{"formula": "cotunnite-type SrH2", "sg": "Pnma", "xc": "r²SCAN+rVV10", "bulk modulus [GPa]": 41, "experimental value": "SrH2 (P63/mmc): bulk modulus = 42.4 GPa (extrapolated to zero pressure from above about 7 GPa, at room temperature, by x-ray diffraction under compression, on a powder)"}
{"formula": "Ti3Zn2Ga", "sg": "Cmmm, No. 65", "xc": "r2SCAN meta-GGA", "bulk modulus [GPa]": 118}